First-principles data

At the r²SCAN level, RuOs2GaAlSi3 (No. 2) shows a ΔHf of -0.52 eV per atom.
At the r²SCAN level, Tc5BeSi2 (No. 140) shows a rigidity modulus of 120 GPa and a modulus of elasticity of 314 GPa.
According to r²SCAN, Sn2SiS4 (No. 62) has a calculated Eg (direct) of 1.92 eV. Experimentally, Sn2SiS4 (monoclinic, P21/c) has a band gap of 2.0 eV.
At the r²SCAN level, spinel MgRh2O4 shows a V/N of 11.1 Å³ per atom. In the lab, it shows a volume of 11.08 Å³/atom (diffraction).
At the r²SCAN level, Li2PdAs (No. 216) shows a crystal density of 5.89 g/cc, a decomposition energy (negative if stable) of 9 meV atom⁻¹, a cohesive energy Ec of 3.21 eV per atom and a Fermi-level density of states of 0.34 per eV per atom.
According to HSE06, NaTlCl2 (No. 166) has a calculated Eg (direct) of 4.57 eV.
At the r²SCAN+rVV10 level, LaY3Rh3PtSbTe3 (No. 160) shows a rigidity modulus of 46 GPa and a modulus of elasticity of 120 GPa.
At the r²SCAN level, Ru4Si3 (I4/mmm) shows a net magnetization of 0.00 Bohr magnetons per atom.